Computed values

With r2SCAN+rVV10, we obtain for Pd2BiSbS2 (P2_1) a formation energy from the elements of -0.44 eV/atom. With r2SCAN meta-GGA, we obtain for Ti8N5 (R-3m) a formation energy from the elements of -1.60 eV/atom. With r2SCAN meta-GGA, we obtain for Sn3Zn4CuP16O48 (P1) a formation energy from the elements of -2.10 eV/atom. Calculations on Ni3Zr2Si (P6_3/mmc) with r2SCAN meta-GGA yield a formation energy from the elements of -0.64 eV/atom. With r2SCAN meta-GGA, we obtain for GaMnSr2O5 (Ima2) a formation energy from the elements of -2.62 eV/atom. With r2SCAN meta-GGA, we obtain for InPd15B8 (Cm) a formation energy from the elements of -0.22 eV/atom. Calculations on NdSbO4 (C2/c) with HSE06 hybrid DFT yield a formation energy from the elements of -2.35 eV/atom. With r2SCAN meta-GGA, we obtain for Pt2HoSi (Pnma) a formation energy from the elements of -1.26 eV/atom. With r2SCAN+rVV10, we obtain for Pb3Na2S4 (C2/m) a formation energy from the elements of -0.84 eV/atom. With HSE06 hybrid DFT, we obtain for ScZnKTe3 (Cmcm) a formation energy from the elements of -1.16 eV/atom. With r2SCAN meta-GGA, we obtain for In31MnP32 (P-43m) a formation energy from the elements of -0.37 eV/atom. With HSE06 hybrid DFT, we obtain for α-Li3BN2 a formation energy from the elements of -0.86 eV/atom. As measured, it has a formation enthalpy of -0.9233 eV/atom (high-temperature oxide melt drop solution calorimetry).